Calculated properties

Within GGA-PBEsol, tetragonal Sc3PdC [I4/mcm] is found to have a formation enthalpy of -0.63 eV per atom. Within SOGGA11-X, rhombohedral CsNa2YCl6 [R3] is found to have a calculated direct gap Eg,dir of 8.236 eV. trigonal HfVInN [P-3m1] was studied in MACE-MPA-0 (machine-learned potential), where its bulk modulus B0 equals 117 GPa. Mg5SeTe4 [I-4m2] was studied in PBEsol+D3(BJ), where its lowest optical phonon frequency at Γ (imaginary shown as negative) equals 31.42 1/cm. Within r²SCAN, Zr2SiGeO8 [I-4m2] (+1% biaxial strain in the (110) plane) is found to have a strain perpendicular to the (110) plane of -1.203 %. Within r²SCAN, rhombohedral La2SnN [R-3m] (keeping the Y2SnN lattice) is found to have a mean density of states in a window of roughly ±0.2 eV centred on EF of 0.472 states/eV per atom, an average Fermi velocity of 4.261 10⁵ m/s, a direction-averaged Drude plasma frequency of 3.581 eV, a bare in-plane plasma frequency ωp,ab of 4.046 eV, a direction-averaged ρλ of 19.72 10⁻¹⁶ Ω m² and an in-plane ρλ product of 16.33 10⁻¹⁶ Ω m². monoclinic Ba2N2F [C2/c] was studied in HSE, where its arithmetic mean of the Voigt and Reuss shear moduli equals 18.71 GPa, its Hill-averaged Young's modulus equals 47.42 GPa, its Hill-averaged Poisson ratio equals 0.267, its polycrystalline longitudinal elastic wave velocity vl equals 3.332 km s⁻¹, its speed of sound (shear waves, polycrystal) equals 1.878 km s⁻¹ and its Debye temperature from elastic wave velocities equals 228.6 K. Within r²SCAN+D3(BJ), monoclinic PoSe2 [C2/m] is found to have a lattice constant a of 7.011 Å, a unit-cell parameter b of 4.053 Å, a c-axis length of 12.66 Å, a D_calc of 6.891 g/cm³, an average nearest-neighbor distance of 2.882 Å and a mean interatomic distance between polonium and its 6 nearest neighbouring atoms of 2.882 Å. Within r²SCAN, GaN [R3m] (+1.6% biaxial strain in the (0001) plane) is found to have a lattice constant a of 3.232 Å, a c-axis length of 38.65 Å, a D_calc of 5.964 g/cm³, an average nearest-neighbor distance of 1.953 Å, a minimum distance from Ga to its nearest neighbors of 1.952 Å and a maximum distance from Ga to its first-shell neighbors of 1.968 Å. In experiments on unstrained GaN (P63mc), the density is 6.095 g/cm³. cubic Ge2SiN4 [Fd-3m] ((111) biaxial strain, ε = +1%) was studied in r²SCAN, where its mean atomic volume equals 9.5 A^3/atom. Within r²SCAN, Ta3P5 [Cmcm] (-1.5% biaxial strain in the (010) plane) is found to have a lattice constant a of 4.851 Å, a unit-cell parameter b of 11.52 Å, a c-axis length of 10.62 Å, a D_calc of 7.813 g/cm³, an average nearest-neighbor distance of 2.371 Å and a minimum distance from Ta to its nearest neighbors of 2.426 Å. Within MACE-MPA-0 (machine-learned potential), monoclinic Ca2MnN2 [C2/m] (remark: not the ground state) is found to have a Γ-point frequency of the computational cell's topmost phonon branch of 563.2 1/cm. Within r²SCAN, fluorite CaF2 (+2.25% [001]/[110] shear strain) is found to have a calculated direct gap Eg,dir of 8.280 eV. As measured, unstrained CaF2 (Fm-3m) has a smallest direct gap of 12.1 eV (far-UV reflectance). Within GGA-PBEsol, GaAl3PSb3 [Pm] (remark: without LO-TO splitting) is found to have a highest phonon wavenumber at q = 0 (without LO–TO splitting) of 388 1/cm. rutile GeO2 [P42/mnm] (-0.75% biaxial strain in the (110) plane) was studied in GGA-PBEsol, where its static k value equals 13.8. Measurements on unstrained GeO2 (P42/mnm) find a static permittivity of 14.5 (single crystal, in the basal plane, infrared reflectance). hexagonal Hf4CuN2S [P-6m2] was studied in r²SCAN, where its mean density of states in a window of roughly ±0.2 eV centred on EF equals 0.352 states/eV per atom.